Simulation summary

compound, space group, experiment, theory, theoretical bandgap energy [eV]
tetragonal Lu2Si2O7, "P4_12_12, no. 92", "Lu2Si2O7 (C2/m): optical gap = 7.15 eV (10 K, exciton peak in synchrotron VUV luminescence excitation)", r2SCAN meta-GGA, 5.88
monoclinic Hf6SrN4S4, "P2/m, no. 10", -, r2SCAN meta-GGA, 0.00
tetragonal CaSr2F6, "I4/mmm, no. 139", -, HSE06 hybrid DFT, 9.06
zinc-blende AlAs, -, "band gap = 2.15 eV (zincblende, 298 K)", r2SCANh, 2.26
triclinic W11HfSc7SbO48, "P1, no. 1", -, HSE06 hybrid DFT, 5.52
Sc4Ir3Hg2, R-3m, -, r2SCAN meta-GGA, 0.00
monoclinic Lu2TeSIBr, "P2_1/m, no. 11", -, HSE06 hybrid DFT, 2.48
tetragonal Zn3CdTe4, "I-42m, no. 121", -, r2SCAN meta-GGA, 1.57
tetragonal RuBi14O24, "I-4, no. 82", -, HSE06 hybrid DFT, 2.10
monoclinic ThIn2Br6, "C2/c, no. 15", -, HSE06 hybrid DFT, 3.53
rhombohedral Cd3ThP2Se2, "R3m, no. 160", -, r2SCAN+rVV10, 1.56
monoclinic Al3GaO6, "P2_1/m, no. 11", "Al3GaO6 (alloy, R-3c): band gap = 7.88 eV (film, XPS energy-loss onset)", HSE06 hybrid DFT, 5.77